Simulation summary

Compound & Space group & System & Method & Result & measured \\
\hline
Ga1 Lu1 Pt1 & P-62m & - & r²SCAN & bulk modulus 128 GPa & - \\
LuAgMg3S5 & Cm & - & HSEsol & formation energy -1.55 eV per atom & - \\
Hf1 Os3 & Pm-3m & - & r²SCAN & formation energy -0.08 eV per atom & - \\
vanadium(IV) oxide (VO2) & C2/m & - & GGA-PBE & density 2.68 g/cm³; energy above competing phases 5 meV/atom; cohesive energy 6.24 eV/atom & VO2 (P21/c): density = 4.65 g/cm³; VO2 (P21/c): cohesive energy = 5.96 eV per atom (heats of formation) \\
Br6 Cl2 Pt1 Sn1 & P1 & - & HSE & calculated band gap 2.28 eV & - \\
Rb2SiF6 & P-3m1 & - & r²SCAN+rVV10 & density 4.00 g/cm³; cohesive energy 4.78 eV/atom & Rb2SiF6 (Fm-3m): density = 3.332 g/cm³ \\
Co6 Hf2 Ta5 & R-3m & - & r²SCAN & density 14.32 g/cm³; energy above competing phases 95 meV/atom; cohesive energy 6.39 eV/atom; states at Fermi level 0.79 per eV per atom & - \\
H4 O4 Zr1 & Cmmm & - & r²SCAN+D4 & magnetic moment 0.00 μB per atom & - \\
CsTaF6 & Fm-3m & - & GGA-PBE & formation energy -3.30 eV per atom & - \\
NiBe2B & Pnma & - & GGA-PBE & magnetic moment 0.00 μB per atom & - \\
Ba2CoMoO6 & I4/mmm & - & r²SCAN & calculated band gap 0.52 eV & - \\
Ge1 O6 Si2 & C2 & - & r²SCAN & formation energy -2.60 eV per atom & - \\
Be1 F4 Li1 Na1 & P-3m1 & - & r²SCAN & formation energy -3.22 eV per atom & - \\
CrSnF4 & R3 & - & GGA-PBE & largest atomic moment 3.01 μB; magnetisation 0.46 T; lead of parallel spins over the best other order 9 meV per magnetic atom & - \\
Be1 Ir2 Si1 & P4/mmm & - & r²SCAN & magnetic moment 0.00 μB per atom & - \\
Gd3 H8 Mg1 & Pm-3m & - & r²SCAN & volume 11.5 Å³ per atom & - \\
CsTcO4 & I41/a & - & GGA-PBE & formation energy -1.78 eV per atom & - \\
F1 N1 Sr1 Zn1 & P4/nmm & - & HSE & calculated least direct gap 2.51 eV & - \\
Sr3WO6 & Fm-3m & - & HSE & volume 15.3 Å³ per atom & - \\
Mn3 N4 Na1 & Pm-3m & - & r²SCAN & largest atomic moment 3.20 μB; magnetisation 0.42 T; size of the spin polarisation at Fermi level 62 %; lead of parallel spins over the best other order -40.7 meV per magnetic atom & - \\
KLaTcO4 & C2/m & - & r²SCAN & volume 14.1 Å³ per atom & - \\
potassium palladium(II) chloride (K2PdCl4) & I4/mmm & - & r²SCAN+rVV10 & volume 28.1 Å³ per atom & K2PdCl4 (P4/mmm): volume = 28.77 Å³/atom (diffraction) \\
LiVTc2O6 & R3 & - & r²SCAN+U & energy above competing phases 43 meV/atom & - \\
ScMgCu & P-62m & no spin & r²SCAN & bulk modulus 73 GPa & - \\